DFT results

formula	space group	case	theory	volume [Å³ per atom]	experiment
triclinic MgSb4O8	#2	-	hybrid DFT (HSE06)	14.4	-
trigonal MoNbN2	#164	-	optB86b-vdW	10.5	-
orthorhombic MnAs (manganese arsenide)	#62	-	DFT (PBEsol)	13.6	-
ZnSiO3	Cmcm	-	DFT (r2SCAN)	8.4	ZnSiO3 (C2/c): volume 11.05 Å³/atom (diffraction)
L12 Cu3Au	-	-	DFT (PBEsol)	13.0	volume 13.08 Å³/atom (diffraction)
AlSr2NbO6	P4/mmm	P4/mmm order with 67% unlike pairs	DFT (PBEsol)	11.8	-
orthorhombic Mo14NbTi	#65	-	MACE-MPA-0 (machine-learned potential)	15.9	-
tetragonal Ru8Si	#139	[110] axis strained uniaxially by -2.4%	hybrid DFT (HSE06)	13.1	-